First-principles data

## Na3ClI2 (P-3m1, no. 164), (0001) in-plane biaxial strain of +1.5%
GGA-PBE results
calculated direct gap E_g,dir: 3.337 eV

## MnP-type PtGe (Pnma), +2% uniaxial strain along [010], other dimensions held
GGA-PBE results
⟨d_NN⟩: 2.516 Å
min. Pt–1NN distance: 2.516 Å
longest center-to-vertex distance in the Pt coordination polyhedron: 3.064 Å

## LiBiSeTe (Pmn2_1, no. 31)
GGA-PBEsol results
V/N: 26.8 Å^3/atom

## Sr2PdTeO6 (I4/m, no. 87)
GGA-PBE results
V/N: 14.1 Å^3/atom

## CdZnSe2 (P3m1, no. 156)
PET-OMAD-S (machine-learned potential) results
Voigt–Reuss–Hill shear modulus: 19.37 GPa
Hill Young's modulus E_H: 52.05 GPa
elastic stiffness constant C11: 79.22 GPa
elastic stiffness constant C12: 43.24 GPa
elastic stiffness constant C13: 38.31 GPa
elastic stiffness constant C33: 102.8 GPa

## Ir4GeSi3 (Pm)
GGA-PBEsol results
V/N: 14.4 Å^3/atom

## Pt6Au5Zn (P-6m2, no. 187), (10-10) in-plane biaxial strain of +0.8%
PET-MAD-S 1.6 (machine-learned potential) results
V/N: 16.3 Å^3/atom

## Ni2GeSi (Pmc21), +2.25% shear strain between [010] and [001]
LAK results
electronic density of states near the Fermi level (within about 0.2 eV): 0.285 states/eV per atom

## rhombohedral BiFeO3, (0001) in-plane biaxial strain of -2.25%
SCAN results
remark: doubtful
orientationally averaged effective hole mass (harmonic average): 1.519 m_0

## Heusler Co2MnGa, uniaxial strain ε = +4.5% along [110]
DFT-LDA results
magnetic moment per atom: 1.05 μ_B/atom
measured: unstrained Co2MnGa (Fm-3m): saturation moment per atom 1.018 μB (single crystal, 5 K, SQUID magnetometry)

## AuCuO (Cmme, no. 67)
GGA-PBE results
V/N: 15.8 Å^3/atom

## Ga3P2N (Cc, no. 9), uniaxial strain ε = +1% along [100]
HSE06@PBE results
calculated direct gap E_g,dir: 1.906 eV

## 2H-MoTe2 (P63/mmc), at 1 GPa
DFT-LDA results
calculated E_gap: 0.62 eV
measured: MoTe2 (P63/mmc): band gap 1.04 eV (unstrained, layered flake in photodetector)

## Ta2PdSe6, 2D sheet
GGA-PBEsol results
a-axis lattice constant: 3.348 Å
lattice parameter b: 18.75 Å
⟨d_NN⟩: 2.518 Å
height difference Δz between the highest and lowest atoms: 3.908 Å
min. Pd–1NN distance: 2.448 Å
longest center-to-vertex distance in the Pd coordination polyhedron: 2.450 Å

## InSc2GaN4 (I-4m2, no. 119)
MACE-MPA-0 (machine-learned potential) results
heat of formation: -0.86 eV per atom

## Mg2SiO4 (Fd-3m, no. 227)
PBEsol+D3(BJ) results
V/N: 9.3 Å^3/atom
measured: volume 9.36 Å³/atom (diffraction)

## WMoS4, sheet
PBE+U results
minimum optical phonon frequency ω_min at the Γ point (imaginary modes negative): 137.3 cm⁻¹

## WPdSi (Pnma, no. 62), (001) in-plane biaxial strain of -1%
GGA-PBE results
a-axis lattice constant: 6.454 Å
lattice parameter b: 3.603 Å
lattice parameter c: 7.545 Å
density: 12.05 g/cm^3
⟨d_NN⟩: 2.455 Å
min. W–1NN distance: 2.640 Å

## LaYAl2O6 (I-42m, no. 121), (001) in-plane biaxial strain of -2%
HSE06@PBE results
calculated E_gap: 5.24 eV

## InBNP (P3m1), at 12 GPa
PBE0 results
calculated E_gap: 1.58 eV

## K2HCl (P4/mbm, no. 127), in the Tl2HCl lattice
HSE06@PBE results
calculated direct gap E_g,dir: 4.958 eV

## CaLi9Co2 (P6/mmm, no. 191)
GGA-PBEsol results
calculated E_gap: 0.00 eV

## Cd2GeSiO6 (R3, no. 146)
SevenNet-0 (machine-learned potential) results
elastic stiffness constant C44: 26.12 GPa
Voigt-Reuss-Hill Poisson ratio ν_VRH: 0.360
polycrystalline P-wave velocity: 5.876 km s⁻¹
aggregate shear-wave velocity V_S: 2.748 km s⁻¹
Debye temperature (elastic): 410.8 K

## AlB7N8 (Imm2, no. 44)
PBE+D3(BJ) results
V/N: 9.7 Å^3/atom